MnAgBr2 (R3m) by PBE => total magnetic moment per atom 1.05 μB per atom
Gd2AuSn4 (P-4m2), -1.2% uniaxial strain along [100] by SevenNet-l3i5 (machine-learned potential) => volume per atom 27.1 Å³/atom
smithsonite (zinc carbonate) by PBEsol => volume per atom 9.3 Å³/atom; vs experiment: volume 9.39 Å³/atom (diffraction)
CaPbSe2 (R-3m) by LDA => volume per atom 26.5 Å³/atom
K2La2SiC3O12 (Pm), +2.25% biaxial strain in the (001) plane by PBEsol => elastic strain energy 1.533 meV/atom, mean in-plane stress σ∥ (positive = tensile) 0.719 GPa
LiAgS (F-43m) by PBEsol => lattice parameter a 5.898 Å, mass per unit volume 4.755 g/cc, mean distance to the closest neighbouring atom 2.554 Å
Ti2Ta2Ru5Al (Amm2) by r²SCAN => volume per atom 14.8 Å³/atom
GeNBr, atomically thin sheet, on the lattice of TiNBr by PBE => E_vac − E_CBM 5.28 eV
Mg2HgSeTe2 (I-4m2) by HSE06 => calculated band-gap energy 1.60 eV
Co2Ni2PtSi3 (Pm) by RPBE => total magnetic moment per atom 0.19 μB per atom
pyrochlore Pb2Nb2O7, -2.4% biaxial strain in the (001) plane by PBE => mean in-plane stress σ∥ (positive = tensile) -6.380 GPa
InS (indium monosulfide), atomically thin sheet, -0.75% uniaxial strain in its plane, at right angles to a shortest lattice vector by PBE+SOC => conduction-band effective mass 0.25 m_0
ScZn2SbO6 (Fm-3m) by r²SCAN (remark: doubtful: it includes the strain energy of another functional's geometry) => formation energy from the elements -1.53 eV per atom
TaNbO5 (Pmm2) by PBEsol => conduction-band effective mass 0.56 m_0
tetragonal barium titanate (P4mm), -1% biaxial strain in the (001) plane by PW91 => calculated direct gap Eg,dir 2.381 eV; vs experiment: unstrained BaTiO3 (tetragonal, P4mm): smallest direct gap 3.05 eV (single crystal, 298 K, from k^2 extrapolation, optical absorption edge)
AgAuRe2O8 (I-4) by PBEsol => formation energy from the elements -1.12 eV per atom